DFT results

With r²SCAN, we obtain for VWMo4 in Cmmm an average Bader charge of V of 0.80 e, an average Bader charge of W of -0.31 e and an average Bader charge of Mo of -0.12 e.
Calculations on Cs3CuCd2F9 in C2/m with r²SCAN yield a dNN(Cu–F) of 1.91 Å, a dNN(Cd–F) of 2.23 Å and a dNN(Cs–F) of 3.05 Å.
In the lab, FeNi (P4/mmm) shows a volume of 11.49 Å³/atom (diffraction). Calculations on FeNi in Cm with r²SCAN yield a V/N of 11.3 Å^3/atom.
With r²SCAN, we obtain for Y5Ga4 in C2/m a formation energy from the elements of -0.67 eV atom⁻¹.
With r2SCAN+rVV10, we obtain for Mn2HfSe6 in C2/m an E_hull of 26 meV atom⁻¹, an atomisation energy per atom of 4.26 eV atom⁻¹, a density ρ of 6.24 g cm⁻³ and an E_form (SOC) of -0.945 eV atom⁻¹.
Calculations on SrMg2PtIn in I4mm with r²SCAN yield an electronic density of states at the Fermi level N(EF) of 0.52 per eV per atom.
With r²SCAN, we obtain for ZrIr2Zn in P4/mmm an ε1 at 633 nm of 13 and an imaginary part of the relative permittivity at 633 nm of 28.
Calculations on Ba2Cu3O4F2 in I4/mmm with r²SCAN yield an ab-plane hole mass of 0.96 m_e.